Experiment gives Nb3Pb (Pm-3n) a volume of 18.96 Å³/atom (diffraction). A15 Nb3Pb (Pm-3n) was studied in RPBE, where its average volume per atom equals 19.7 Å^3/atom.

Within PBE+D3, triclinic Fe1 Ge1 H6 O6 (No. 1) (remark: D3 may have made this false) is found to have an enthalpy of formation of -1.18 eV per atom.

When CsI (Pm-3m) is measured, the refractive index is 1.84 (298 K, Na-activated). CsCl-type CsI (Pm-3m) (on the r2SCAN+rVV10 structure) was studied in hybrid DFT (HSE06) (remark: on the structure from r²SCAN+rVV10, of the electrons alone, at long wavelengths), where its refractive index equals 1.79 and its Δn equals 0.000.

Measurements on FeGa3 (P42/mnm) find a Debye temperature of 382 K (single crystal, calorimetric, T^3 term of heat capacity below 3 K). Within r²SCANh, FeGa3 (P42/mnm) is found to have a ΘD of 445 K.

Experiment gives PbSe (Fm-3m) a volume of 28.71 Å³/atom (diffraction). Within DFT (PBEsol), rock-salt PbSe is found to have an average volume per atom of 28.4 Å^3/atom.

When MnCO3 (R-3c) is measured, the C11 is 224 GPa (Brillouin scattering), the C12 is 93 GPa (Brillouin scattering) and the C13 is 76 GPa (Brillouin scattering). rhodochrosite (MnCO3) (R-3c) was studied in B3LYP, where its isotropic shear modulus equals 45.0 GPa, its Young's modulus of a randomly oriented polycrystal equals 118 GPa, its isotropic Poisson's ratio equals 0.309, its elastic stiffness coefficient c11 equals 203 GPa, its elastic stiffness coefficient c12 equals 86.7 GPa and its elastic stiffness coefficient c13 equals 66.1 GPa.

In experiments on NaCl (Fm-3m), the bulk modulus is 25 GPa (halite). Within HSE06+D3, rock-salt NaCl is found to have a B0 of 30 GPa.

Bi2MnTe4 (R-3m) was studied in SCAN, where its B0 equals 25 GPa.